DFT results

Crystal  Symmetry  System  Functional  Remark  Highest phonon wavenumber at q = 0 (without LO–TO splitting) [cm⁻¹]  expt.
AsInS₂Te  Imm2  -  PET-OMat-S (machine-learned potential)  without LO-TO splitting  318  -
ordered YSc₀.₅In₀.₅N₂  I4/mmm  biaxially strained by +2% in the (110) plane  PBE  without LO-TO splitting  455  -
rock-salt YN  Fm-3m  -  PBE  without LO-TO splitting  175  -
PtSiCSn  R3m  -  rev-vdW-DF2  without LO-TO splitting  754  -
AuSb2  Pa-3  -  PET-MAD-S 1.6 (machine-learned potential)  without LO-TO splitting  152  -
ordered RbO₃I₀.₅Br₀.₅  Cm  in the Cs₂O₆IBr lattice  PBEsol  without LO-TO splitting  782  -
RbCl  Pm-3m  +3% biaxial strain in the (111) plane  PBEsol  without LO-TO splitting  114  RbCl (Fm-3m): highest zone-centre phonon 118 cm⁻¹ (film, far-infrared transmission)
gray selenium (Se)  -  biaxially strained by -3.6% in the (0001) plane  MACE-MPA-0+D3(BJ) (machine-learned potential)  doubtful: it relaxed to a cell whose proportions differ from the given one's by over 8%; without LO-TO splitting  192  unstrained Se (trigonal, P3121): highest zone-centre phonon 237 cm⁻¹ (A1 mode, Raman scattering)